DFT results

| Formula | Space group | Case | Method | Remark | Result | experiment |
|---|---|---|---|---|---|---|
| BiSbS3 | C2/m | - | PBEsol+D3 | doubtful: it includes the strain energy of another functional's geometry | heat of formation -0.44 eV/atom | - |
| Si4GeSn3 | Cm | neutral vacancy on the Si sublattice (VSi) (site 2 of 3), supercell of 32 atoms | PBE | - | average DOS within approximately ±0.4 eV of the Fermi level 0.203 states/eV per atom | - |
| rock-salt HfC | - | S substitutional on C (SC), site fraction 1/27 | PBE | - | average DOS within approximately ±0.4 eV of the Fermi level 0.154 states/eV per atom | - |
| W4S7Se | P3m1 | Bi substitutional on S (BiS) (site 7 of 7), site fraction 1/21 | r2SCAN+D3(BJ) | - | lattice parameter a 3.189 Å; length of lattice vector c 25.45 Å; mean distance between the dopant and its 3 nearest neighbours 2.886 Å; atomic volume change ΔΩ/Ω0 2.245 % | - |
| Sc2TaNbO8 | P1 | - | PBEsol | - | mean separation ⟨d⟩ between niobium and its 7 closest neighbors 2.060 Å | - |
| Mg (311) | Fm-3m | d_slab = 6.8 Å | r2SCAN | - | E_surf 0.81 J m⁻² | Mg (P63/mmc): mean surface energy = 0.79 J/m² |
| L10 PdPt | P4/mmm | (101) surface, 11.2 Å film | r2SCAN+D3(BJ)-ATM | - | WF 5.47 eV | - |
| LiBiCl4 | C2/m | sheet, 2 layers | LDA | - | cleavage energy 0.21 J m⁻² | - |
| MnFe2Co6Si3 | I4/mmm | - | PBE | - | lattice parameter a 3.980 Å; length of lattice vector c 16.91 Å | - |
| Cd6SSe5 | Cm | neutral Cd vacancy (site 5 of 6), 24-atom cell, from the pure elements | PET-OMat-S+D3(BJ) (machine-learned potential) | - | E_f 3.45 eV | - |
| HfTaSi2 | R-3m | - | PBEsol | - | average DOS within approximately ±0.4 eV of the Fermi level 0.484 states/eV per atom | - |
| CdHgZnTe3 | P1 | - | PET-MAD-S 1.6 (machine-learned potential) | - | average volume per atom 32.9 Å3/atom | - |
| MoGeSi (110) | I4mm | d_slab = 9.2 Å | PBE | doubtful: it includes the strain energy of another functional's geometry | E_surf 1.88 J m⁻² | - |
| 3C-SiC | F-43m | neutral vacancy on the C sublattice (VC), supercell of 54 atoms, under silicon-rich conditions | SCAN | doubtful: it includes the strain energy of another functional's geometry | E_f 4.49 eV | - |
| Co2Pt3Ni (100) | C2/m | d_slab = 6.5 Å | PBEsol | - | E_surf 2.10 J m⁻² | - |
| Sb2Se2Te | R3m | free-standing 2D crystal, 3 monolayers | HSE06@PBE | doubtful | ionisation energy 4.37 eV | - |
| Ti3CoPt2GeSi2 | Amm2 | - | PBE | - | alloy formation enthalpy from the P31m parent compounds Ti3Co3GeSi2 and Ti3Pt3GeSi2 -2.135 meV per atom | - |
| RuCoNi2Si8 | P4/mmm | neutral Si self-interstitial (Si_i), supercell of 24 atoms | PBE | - | displacement d_max of the most displaced host atom 0.397 Å | - |
| Zn3NiTiSiO8 | R3m | - | rigid-ion Morse (force field) | - | K0 176 GPa | - |
| TaNbO3Se | P31m | - | r2SCAN | doubtful: it includes the strain energy of another functional's geometry | alloy formation enthalpy from the P3m1 parent compounds Ta2O3Se and Nb2O3Se -4.230 meV per atom | - |
| Zr2Au (101) | I4/mmm | d_slab = 12.6 Å | MACE-MPA-0 (machine-learned potential) | - | E_surf 1.71 J m⁻² | - |
| HfSnO4 (010) | Cmmm | d_slab = 13.8 Å | r2SCAN+rVV10 | - | theoretical band gap Eg 2.45 eV | - |
| ZnO (10-10) | - | d_slab = 11.2 Å | PBE+D3(BJ) | - | ionisation energy 5.84 eV | ionisation energy = 7.82 eV ((10-10) face) |
| Hg4Se3S | P-43m | - | PET-MAD-S 1.6 (machine-learned potential) | - | heat of formation -0.25 eV/atom | - |
| Ba2TiTaO6 | P4/mmm | - | MS2 | - | average DOS within approximately ±0.4 eV of the Fermi level 0.228 states/eV per atom | - |
| Fe2Si | P-3m1 | - | CHGNet 0.3.0 (machine-learned potential) | - | average volume per atom 10.8 Å3/atom | - |
| HfSiC2 | P3m1 | Al substitutional on Si (AlSi) (site 1 of 2), site fraction 1/8 | SevenNet-0+D3(BJ) (machine-learned potential) | - | energy of substitution 1.17 eV | - |
| CrB-type VB (001) | - | d_slab = 5.9 Å | PW91 | - | theoretical band gap Eg 0.00 eV | bulk VB (Cmcm): band gap = 0 eV (metallic, no gap) |
| InP (110) | - | d_slab = 16.6 Å | HSE06@PBE | - | E_vac − E_CBM 3.89 eV | electron affinity = 4.4 eV ((110) face, derived from the photoelectric threshold) |
| ScInN2 | R-3m | neutral vacancy on the Sc sublattice (VSc), supercell of 28 atoms | PBEsol | doubtful | total spin magnetic moment of the cell 0.303 μB; maximum local spin moment 0.021 μB | - |
| NiCu (110) | C2/m | d_slab = 4.7 Å | r2SCAN | - | net spin moment 0.28 μ_B/atom | - |
| TiNiGeSi (100) | Pmn21 | d_slab = 3.8 Å | r2SCAN | - | theoretical band gap Eg 0.00 eV | - |